Simulation summary

| Compound | Symmetry | System | Theory | Remark | Result | experiment |
|---|---|---|---|---|---|---|
| TiB | Pnma | axes b < c < a | r²SCAN | - | cell parameter a 6.102 Å; lattice parameter b 3.047 Å; lattice constant c 4.557 Å | a = 6.12, b = 3.06, c = 4.56 Å (diffraction, on the paper's own axes) |
| AlN (wurtzite), La content 25% of all cation sites, La in alternate (0001) layers only | - | Al36La12N48 supercell, zero stress | GGA-PBEsol | not checked against measurements | a-axis lattice constant 3.310 Å; c 5.370 Å | - |
| polar orthorhombic (Pca21) ZrO2 with La on 6.25% of the cation sites and compensating vacancies on 1.56% of the O sites | - | (111) film at +2% biaxial strain, one quasi-random Zr30La2O63 cell | GGA-PBEsol | not checked against measurements | a-axis lattice constant 5.324 Å; lattice constant b 5.119 Å; c 5.147 Å | - |
| tantalum-doped TiO2 (anatase) with titanium vacancies (Ti sites per 12 f.u.: 4 substituted, 1 empty) | - | relaxed to zero stress, lowest-energy configuration sampled, SG P1, axes as in ideal anatase, a ≤ b | LDA | not checked against measurements | a-axis lattice constant 3.805 Å; lattice parameter b 3.828 Å; lattice constant c 9.444 Å; volume per formula unit 34.39 Å^3; maximum angular distortion of the unit cell from 90° 0.2 degrees | - |